DFT results

ordered In<sub>0.5</sub>Al<sub>0.5</sub>P in No. 115, P = 0.5 GPa by SevenNet-0 (machine-learned potential) -> atomic volume 23.2 Å^3/atom
HfCu<sub>2</sub>P<sub>2</sub> in No. 164 by PBEsol -> atomic volume 14.8 Å^3/atom
YTi3 in Cmcm by PET-OMat-S (machine-learned potential) -> atomic volume 20.5 Å^3/atom
MgCaBaTe<sub>3</sub> in No. 63, under biaxial strain of +1.5% in the (100) plane by r2SCAN -> atomic volume 35.7 Å^3/atom
NaNiO2 in P21/c by r2SCAN+rVV10 -> atomic volume 9.7 Å^3/atom [lab value: NaNiO2 (C2/m): volume = 9.98 Å³/atom (diffraction)]
Ge<sub>2</sub>Se<sub>3</sub> in No. 166 by rVV10 -> atomic volume 23.3 Å^3/atom
YGe in No. 11 by HSE06 -> atomic volume 22.6 Å^3/atom
γ-TaNO, under biaxial strain of +1.2% in the (100) plane by PBEsol -> atomic volume 13.5 Å^3/atom [lab value: unstrained TaNO (C2/m): volume = 13.51 Å³/atom (diffraction)]